SrAl2S4 (Fddd) was studied in r2SCAN, where its optical permittivity ε_opt equals 4.26, its ionic dielectric constant ε_ion equals 3.63, its refractive index equals 2.06, its Δn equals 0.109, its R (below Eg) equals 0.121 and its αel equals 20.5 Å³ per formula unit. Bi2MgPtO6 (P21/c) was studied in r2SCAN, where its optical permittivity ε_opt equals 6.55, its ionic dielectric constant ε_ion equals 20.4, its refractive index equals 2.56, its Δn equals 0.289, its R (below Eg) equals 0.192 and its αel equals 19.5 Å³ per formula unit. Within HSE06, PSSe3Y (P-1) is found to have an optical permittivity ε_opt of 5.48, a refractive index of 2.34, a Δn of 0.342, a R (below Eg) of 0.161 and an αel of 22.4 Å³ per formula unit. In the lab, Cu2V2O7 (β, C2/c) shows a refractive index of 2.055 (at 589 nm). Cu2V2O7 (Fdd2) was studied in PBEsol+U, where its optical permittivity ε_opt equals 5.18, its ionic dielectric constant ε_ion equals 9.03, its refractive index equals 2.28, its Δn equals 0.178, its R (below Eg) equals 0.152 and its αel equals 19.7 Å³ per formula unit. the strontium platinum oxide Sr2Pt3O8 (C2/m) was studied in HSE06, where its optical permittivity ε_opt equals 4.66, its refractive index equals 2.16, its Δn equals 0.469, its R (below Eg) equals 0.135 and its αel equals 24.1 Å³ per formula unit. Within r2SCAN, beta-lanthanum pentaborate is found to have an optical permittivity ε_opt of 2.99, an ionic dielectric constant ε_ion of 5.21, a refractive index of 1.73, a Δn of 0.030, a R (below Eg) of 0.071 and an αel of 14.2 Å³ per formula unit. AsS6Y3 (Cmc21) was studied in HSE06, where its optical permittivity ε_opt equals 6.18, its refractive index equals 2.49, its Δn equals 0.104, its R (below Eg) equals 0.182 and its αel equals 36.1 Å³ per formula unit. Within r2SCAN and r2SCAN+rVV10, Mo3S4Se4W (P3m1) is found to have an optical permittivity ε_opt of 12.1, an ionic dielectric constant ε_ion of 0.19, a refractive index of 3.48, a Δn of 1.404, a R (below Eg) of 0.307 and an αel of 43.6 Å³ per formula unit. Experiment gives SnSe (Pnma) an electronic permittivity of 16 (single crystal, along c, 295 K, far-infrared reflectance) and a refractive index of 3.9 (orthorhombic distorted rock salt, 300 K). Within r2SCAN and r2SCAN+rVV10, α-tin selenide (Pnma) is found to have an optical permittivity ε_opt of 15.1, an ionic dielectric constant ε_ion of 15.4, a refractive index of 3.88, a Δn of 0.259, a R (below Eg) of 0.349 and an αel of 10.7 Å³ per formula unit. GaCr(BO3)2 (R-3) was studied in HSE06, where its optical permittivity ε_opt equals 3.70, its refractive index equals 1.92, its Δn equals 0.101, its R (below Eg) equals 0.100 and its αel equals 9.75 Å³ per formula unit. Within HSE06, the magnesium aluminum oxide Mg7Al22O40 (Cm) is found to have an optical permittivity ε_opt of 2.91, a refractive index of 1.71, a Δn of 0.007, a R (below Eg) of 0.068 and an αel of 60.0 Å³ per formula unit. Within HSE06, the potassium lithium iridium oxide KLi6IrO6 (R-3m) is found to have an optical permittivity ε_opt of 3.73, a refractive index of 1.93, a Δn of 0.029, a R (below Eg) of 0.101 and an αel of 15.5 Å³ per formula unit. Within HSE06, Co3O14P4Pb (P21/c) is found to have an optical permittivity ε_opt of 3.15, a refractive index of 1.77, a Δn of 0.037, a R (below Eg) of 0.078 and an αel of 25.7 Å³ per formula unit. Within r2SCAN+U and HSE06, the cobalt rhodium fluoride CoRhF6 (P-1) is found to have an optical permittivity ε_opt of 3.76, an ionic dielectric constant ε_ion of 2.19, a refractive index of 1.94, a Δn of 0.421, a R (below Eg) of 0.102 and an αel of 11.1 Å³ per formula unit. Cs2LiNbS4 (P-1) was studied in r2SCAN and r2SCAN+rVV10, where its optical permittivity ε_opt equals 3.80, its ionic dielectric constant ε_ion equals 3.28, its refractive index equals 1.95, its Δn equals 0.044, its R (below Eg) equals 0.103 and its αel equals 28.0 Å³ per formula unit. Within r2SCAN and r2SCAN+rVV10, AsBi3Te3 (P21/m) (remark: has imaginary modes) is found to have an optical permittivity ε_opt of 47.1, a refractive index of 6.87, a Δn of 1.827, a R (below Eg) of 0.556, an αel of 52.4 Å³ per formula unit and a highest polar LO phonon frequency of 156 1/cm. the bismuth aluminum fluoride BiAlF6 (R-3) was studied in r2SCAN, where its optical permittivity ε_opt equals 2.41, its ionic dielectric constant ε_ion equals 6.57, its refractive index equals 1.55, its Δn equals 0.006, its R (below Eg) equals 0.047 and its αel equals 8.46 Å³ per formula unit. the magnesium manganese chromium selenide MgMnCr4Se8 (F-43m) was studied in HSE06, where its optical permittivity ε_opt equals 8.29, its refractive index equals 2.88, its Δn equals 0.000, its R (below Eg) equals 0.235 and its αel equals 51.6 Å³ per formula unit. Within r2SCAN, Ba3Cl2Er2O5 (I4/mmm) (remark: has imaginary modes) is found to have an optical permittivity ε_opt of 3.63, a refractive index of 1.90, a Δn of 0.018, a R (below Eg) of 0.097, an αel of 26.6 Å³ per formula unit and a highest polar LO phonon frequency of 736 1/cm. Within r2SCAN, MgTaNbO6 (P21212) is found to have an optical permittivity ε_opt of 4.37, an ionic dielectric constant ε_ion of 15.3, a refractive index of 2.09, a Δn of 0.184, a R (below Eg) of 0.125 and an αel of 12.9 Å³ per formula unit. Within HSE06, CaMnO12P3Ti (Cc) is found to have an optical permittivity ε_opt of 3.19, a refractive index of 1.78, a Δn of 0.035, a R (below Eg) of 0.079 and an αel of 23.2 Å³ per formula unit. Al5P3Se3 (Pmm2) was studied in HSE06, where its optical permittivity ε_opt equals 6.28, its refractive index equals 2.51, its Δn equals 0.008, its R (below Eg) equals 0.185 and its αel equals 37.8 Å³ per formula unit. BaO7Si2Zn2 (Cmcm) was studied in r2SCAN, where its optical permittivity ε_opt equals 2.88, its ionic dielectric constant ε_ion equals 6.05, its refractive index equals 1.70, its Δn equals 0.047, its R (below Eg) equals 0.067 and its αel equals 15.5 Å³ per formula unit. Within HSE06, langasite-type BNGS is found to have an optical permittivity ε_opt of 3.24, a refractive index of 1.80, a Δn of 0.047, a R (below Eg) of 0.082 and an αel of 33.5 Å³ per formula unit. the rubidium cobalt fluoride Rb2CoF4 (I4/mmm) was studied in r2SCAN+U and HSE06, where its optical permittivity ε_opt equals 2.18, its ionic dielectric constant ε_ion equals 3.70, its refractive index equals 1.48, its Δn equals 0.010, its R (below Eg) equals 0.037 and its αel equals 7.89 Å³ per formula unit. Within HSE06, LiDyW2O8 (P2/c) is found to have an optical permittivity ε_opt of 3.86, a refractive index of 1.97, a Δn of 0.068, a R (below Eg) of 0.106 and an αel of 16.9 Å³ per formula unit. Within HSE06, antifluorite lithium selenide (Fm-3m) is found to have an optical permittivity ε_opt of 4.05, a refractive index of 2.01, a Δn of 0.000, a R (below Eg) of 0.113 and an αel of 6.45 Å³ per formula unit. In experiments on GeO2 (P3121), the refractive index is 1.708 (crystalline, 4-coordinated Ge, at 589 nm, mean over crystal directions if anisotropic) and the size of the birefringence is 0.04 (hexagonal). In experiments on GeO2 (P42/mnm), the electronic permittivity is 4.4 (along c). alpha-quartz GeO2 (P3121) was studied in HSE06, where its optical permittivity ε_opt equals 2.83, its refractive index equals 1.68, its Δn equals 0.027, its R (below Eg) equals 0.065 and its αel equals 3.69 Å³ per formula unit. Within HSE06, the magnesium zinc oxide Mg3ZnO4 (Pmmm) is found to have an optical permittivity ε_opt of 3.29, a refractive index of 1.81, a Δn of 0.017, a R (below Eg) of 0.084 and an αel of 7.78 Å³ per formula unit. Within HSE06, BaSi4O9 (P321) is found to have an optical permittivity ε_opt of 2.80, a refractive index of 1.67, a Δn of 0.034, a R (below Eg) of 0.064 and an αel of 14.7 Å³ per formula unit. the rubidium gadolinium oxide RbGdO2 (R-3m) was studied in HSE06, where its optical permittivity ε_opt equals 3.41, its refractive index equals 1.85, its Δn equals 0.112, its R (below Eg) equals 0.088 and its αel equals 7.53 Å³ per formula unit. the thallium strontium vanadium oxide TlSrVO4 (P212121) was studied in HSE06, where its optical permittivity ε_opt equals 4.01, its refractive index equals 2.00, its Δn equals 0.068, its R (below Eg) equals 0.112 and its αel equals 13.3 Å³ per formula unit.